Calculated properties

| Compound | Space group | Case | Method | Remark | Result | measured |
|---|---|---|---|---|---|---|
| rock-salt silver(I) chloride | - | at the r²SCAN equilibrium geometry | AFQMC | in a supercell of 8 atoms, carried to the infinite crystal by the RPA | volume 21.3 Å³ per atom | volume 21.33 Å³/atom (diffraction) |
| ferroselite (iron diselenide) | - | - | rev-vdW-DF2 | - | lattice constant a 4.791 Å; lattice constant b 5.761 Å; lattice constant c 3.578 Å | a = 4.789, b = 5.777, c = 3.579 Å (148 K, diffraction, on the paper's own axes) |
| tetragonal Pb2CsBr5 | I4/mcm | - | r2SCAN+D3 | - | bulk modulus 17 GPa | bulk modulus 11.5 GPa (tetragonal layered, high-pressure diffraction) |
| defect stannite In2HgTe4 | - | - | r2SCAN0 | - | lattice constant a 6.235 Å; lattice constant c 12.778 Å | a = 6.186, c = 12.37 Å (defect stannite) |
| OsCa3LiO6 | R-3c | - | LDA | - | spin moment of Os 1.04 μB | ordered moment 2.2 μB (for Os, neutron powder diffraction) |
| Fe2SiO4 | Pnma | - | MS2 | - | calculated least direct gap 2.01 eV | - |
| ErPdSb | F-43m | - | vdW-DF3-opt2 | - | elastic constant C33 154 GPa; elastic constant C44 50.6 GPa; elastic constant C66 50.6 GPa | - |
| zabuyelite (dilithium carbonate) | - | - | HSE06 | - | electronic permittivity 2.27 | - |
| mixed-valence perovskite AuCsBr3 | - | - | r2SCAN+D3 | - | volume 33.7 Å³ per atom | - |
| iridarsenite (iridium diarsenide) | P2_1/c | - | r2SCAN+rVV10 | - | volume 17.5 Å³ per atom | volume 17.34 Å³/atom (diffraction) |
| bismuthinite (Bi2S3) | Pnma | - | optB88-vdW | - | lattice constant a 11.406 Å; lattice constant b 4.026 Å; lattice constant c 11.153 Å | a = 11.354, b = 3.991, c = 11.188 Å (diffraction, on the paper's own axes) |
| Ti4CdCu3O12 | Im-3 | - | PBE+D3 | - | spin moment of Cu 0.55 μB | - |
| β-brass (CuZn) | Pm-3m | - | r2SCAN+D4 | - | elastic constant C33 153 GPa; elastic constant C44 103 GPa; elastic constant C66 103 GPa | C44 82.4 GPa (bcc, single crystal, ordered) |
| orthorhombic SrPbO3 | Pnma | on the r2SCAN structure | QSGW with the vertex | - | calculated least direct gap 2.01 eV | band gap 1.76 eV (optical) |
| Pd2ZrIn | Fm-3m | - | PBEsol | - | formation energy -0.73 eV per atom | - |
| AlB2-type HfB2 | P6/mmm | - | BLYP | - | lattice constant a 3.158 Å; lattice constant c 3.554 Å | a = 3.142, c = 3.476 Å (hexagonal) |